Simulation summary

MnNi6Ga (space group P4/mmm); SevenNet-0 (machine-learned potential); lowest zone-center optical phonon frequency (negative if imaginary): 118.5 cm^-1
MoS2 (space group Pa-3), at 2 GPa; WC (remark: doubtful); spin polarization near E_F: -0.18 %
Ni2AuZn (space group P4/mmm), pressurized to 7.5 GPa; DFT (LDA); total magnetic moment per atom: 0.09 Bohr magnetons per atom
GeO2 (space group Pbca); PET-OMAD-S (machine-learned potential); atomic volume: 9.8 Å^3/atom [experiment: GeO2 (P42/mnm): volume = 9.26 Å³/atom (diffraction)]
Ge3Si3N8 (space group C2); DFT-HSE06 (remark: doubtful: two programs disagree under PBEsol); ΔE_f: -0.62 eV atom⁻¹
TiV3In2Ge2 (space group P3m1); r2SCAN+D3(BJ); electronic DOS in a window of about ±0.2 eV centered on the Fermi energy: 0.841 states/eV per atom
Zr2TiWSi4 (space group Pm); PET-OMat-S (machine-learned potential); atomic volume: 16.1 Å^3/atom
Na2IrF6 (space group P-31m), +1% biaxial strain in the (0001) plane; r2SCAN+rVV10; largest local magnetic moment (spin contribution): 0.601 μB
ZrFeGa5 (space group P4/mmm); DFT-PBEsol; spectral reflectance at 589 nm: 48.58 %; refractive index at 589 nm: 4.053; k at 589 nm: 2.449; refractive index at 193 nm: 1.286; k at 193 nm: 2.903
RhPt2AlGa (space group Cmmm), biaxially strained by +2.4% in the (100) plane; DFT-r2SCAN (remark: doubtful); strain energy per atom: 15.16 meV per atom
BaCdSeTe (space group R3m); DFT-PBEsol; ΔE_f: -1.05 eV atom⁻¹
Pt7Ag4 (space group C2/m); DFT-PBEsol; ΔE_f: -0.01 eV atom⁻¹
Ta5MoSi2 (space group P-4m2); DFT-PBEsol (remark: doubtful); refractive index at 589 nm: 3.697; k at 589 nm: 3.094; k at 193 nm: 2.499
FeSCl7 (space group P1); HSE06+D3(BJ); calculated band-gap energy: 3.37 eV
C5H3ClN2O2 (space group P1), pressurized to 4 GPa; CAM-B3LYP; calculated band-gap energy: 6.29 eV
Na2AgAuTe2 (space group Ama2); DFT-r2SCAN (remark: doubtful: the gap is so narrow that the bands may be crossed or inverted); calculated band-gap energy: 0.09 eV